First-principles data

Mn3As4O6F6 (I-43m) by PBE+U → magnetic moment 0.26 μ_B/atom
Fe2MnNi2 (R-3m) by DFT-PBEsol (remark: doubtful) → magnetic moment 0.58 μ_B/atom
MnFePtNi9 (Amm2), [100] axis strained by +4.5%, remaining dimensions unchanged by DFT-PBEsol → magnetic moment 1.02 μ_B/atom
CdCrO2 (P4/mmm) by rev-vdW-DF2 (remark: not the ground state) → magnetic moment 0.79 μ_B/atom
PdNi3 (Cmmm), (100) in-plane biaxial strain of -2.4% by DFT-PBE → magnetic moment 0.56 μ_B/atom; vs measured: unstrained Ni0.75Pd0.25 (alloy, Fm-3m): saturation moment per atom = 0.59 μB
MgCd2MnS4 (Pm) by DFT-PBE → magnetic moment 0.62 μ_B/atom
VTaSe4 (P-6m2), (0001) in-plane biaxial strain of -1.6% by PBE+rVV10L → magnetic moment 0.14 μ_B/atom
MnGeO4 (Cmmm), (001) in-plane biaxial strain of -1% by PBEsol+U → magnetic moment 0.00 μ_B/atom
K2NiFeF7 (Imma) by DFT-r2SCAN → magnetic moment 0.27 μ_B/atom
CoFe2 (Fmmm), (001) in-plane biaxial strain of -3% by DFT-PBE → magnetic moment 2.26 μ_B/atom
WNiAl2 (Fm-3m), in the NbNiAl2 lattice by DFT-PBEsol → magnetic moment 0.00 μ_B/atom
Rb6MnO4 (P6_3mc) by DFT-PBEsol (remark: not the ground state) → magnetic moment 0.45 μ_B/atom
VFeC (P3m1), under 2 GPa by DFT-PBEsol → magnetic moment 0.26 μ_B/atom
MnNiP (Pnma) by DFT (LDA) → magnetic moment 0.60 μ_B/atom
scheelite-type cerium arsenate, in the SmAsO4 lattice by DFT-PBEsol → magnetic moment 0.17 μ_B/atom
AgCoAlF6 (P321) by DFT-r2SCAN → magnetic moment 0.33 μ_B/atom
MoFePtNi (P4mm) by LAK → magnetic moment 1.00 μ_B/atom
ZnCoF4 (Cmmm) by mBJ → magnetic moment 0.50 μ_B/atom
Na2MnCoO3 (P2_12_12_1) by DFT-r2SCAN → magnetic moment 0.00 μ_B/atom
MnCu5 (P2/m) by DFT-PBE → magnetic moment 0.60 μ_B/atom
CaY2CrO6 (R-3), -3% (0001) biaxial strain, out-of-plane dimension fixed by AM05 → magnetic moment 0.20 μ_B/atom
Co3Te4 (Fd-3m) by DFT-PBE → magnetic moment 0.00 μ_B/atom
FeNi (P4/mmm), in the FePd lattice by DFT-r2SCAN → magnetic moment 1.90 μ_B/atom; vs measured: unstrained Fe0.5Ni0.5 (alloy, Fm-3m): saturation moment per atom = 1.65 μB (magnetisation)
MnCoP (Pnma) by DFT-PBEsol → magnetic moment 0.96 μ_B/atom; vs measured: saturation moment per atom = 1.01 μB (powder, magnetization)